DFT results

compound, symmetry, case, theory, remark, result, experiment
cubic lanthanum aluminum oxide, -, "ε_[001] = -1%, uniaxial", PBEsol, -, "energy relative to the unstrained cell 1.045 meV/atom; uniaxial stress, positive in tension -3.092 GPa", -
WSeS, P-3m1, +2.4% uniaxial strain along [1-100], GFN1-xTB (tight binding), -, volume 18 Å³/atom, -
hexagonal Be (beryllium), P63/mmc, (0001) plane strained biaxially by -0.8%, WC, -, density of states within about 0.2 eV of the Fermi level 0.056 states/eV per atom, -
defect chalcopyrite HgGa2S4, I-4, -, PET-OMat-S (machine-learned potential), -, volume 24 Å³/atom, volume 22.21 Å³/atom (diffraction)
hexagonal AuZn intermetallic, P63/mmc, -, PBEsol, -, lattice constant a 3.938 Å; lattice constant c 5.379 Å; density 12.06 g/cm³; mean distance to the nearest neighbour 2.642 Å; shortest distance from Au to another atom 2.642 Å, -
tetragonal cadmium niobium selenide CdNb2Se6, P42/mnm, -, PBEsol, -, density of states within about 0.4 eV of the Fermi level 0.395 states/eV per atom, -
RbKCl2, P4/mmm, -, PBE, without LO-TO splitting, highest zone-center phonon 134 cm-1, -
rhombohedral Ge2Bi4Se3Te5, R3m, -, LDA, -, volume 29 Å³/atom, -
orthorhombic strontium yttrium cobalt oxide SrYCoO4, Cmcm, "Amm2 site ordering, fraction of unlike pairs = 78%", PW91, doubtful, spin polarisation near the Fermi level -54.07 %; largest spin moment on one atom 0.814 μB, -
rhombohedral gallium aluminum oxide GaAlO3, R3c, -, WC, -, theoretical smallest direct gap 3.993 eV, "GaAlO3 (alloy, R-3c): band gap 6.45 eV (film, XPS energy-loss onset)"
tetragonal lanthanum manganese aluminum oxide La2MnAlO6, P4/mmm, -, PBE, doubtful, density of states within about 0.2 eV of the Fermi level 0.205 states/eV per atom; spin polarisation near the Fermi level -46.57 %; largest spin moment on one atom 3.090 μB, -
NiAgIr2, P4mm, -, PBE, -, volume 14 Å³/atom, -
rhombohedral Ga2NAs, R3m, "ε_[1-100] = +0.75%, uniaxial", MACE-MPA-0 (machine-learned potential), -, "energy relative to the unstrained cell 0.219 meV/atom; uniaxial stress, positive in tension 0.546 GPa", -
monoclinic zirconium titanium niobium nitride ZrTiNb4N6, C2, at a pressure of 9 GPa, LDA, -, density of states within about 0.4 eV of the Fermi level 0.372 states/eV per atom, -
In2PAs, P-4m2, +1.5% uniaxial strain along [001], LDA, -, "energy relative to the unstrained cell 1.042 meV/atom; uniaxial stress, positive in tension 0.841 GPa", -
trigonal Ga2AlP2N, P3m1, -, PBEsol, -, volume 17 Å³/atom, -
beta-YDS, C2/m, -, PBEsol, -, density 4.034 g/cm³; mean distance to the nearest neighbour 1.744 Å; lattice constant a 6.855 Å; lattice constant b 8.965 Å; lattice constant c 4.736 Å; β of the conventional cell 101.8 °, "density 4.05 g/cm³ (keiviite, monoclinic, thortveitite group), a = 6.875, b = 8.97, c = 4.721 Å (powder diffraction, on the paper's own axes)"
orthorhombic Mg2Cd4ZnHgTe8, Imm2, (001) plane strained biaxially by +1%, PBE, -, volume 35 Å³/atom, -
Cs2CuInI6, Fm-3m, at 4 GPa, r2SCAN, without LO-TO splitting, highest zone-center phonon 158 cm-1, -
zinc-blende SiGe, F-43m, +1.5% biaxial strain in the (001) plane, PBEsol, -, "energy relative to the unstrained cell 4.349 meV/atom; mean in-plane stress, positive in tension 2.124 GPa", -
B2 nickel monoaluminide, -, (111) plane strained biaxially by -0.75%, EAM (force field), -, volume 11 Å³/atom, unstrained NiAl (Pm-3m): volume 11.96 Å³/atom (diffraction)
rhombohedral silver lutetium sulfide AgLuS2, R-3m, -, PET-MAD-S 1.6 (machine-learned potential), -, volume 21 Å³/atom, -
monoclinic ThCN, C2/m, -, HSE06, -, theoretical band gap 2.4 eV, -
trigonal vanadium molybdenum iodide VMoI6, P-31m, -, vdW-DF-cx, -, volume 34 Å³/atom, -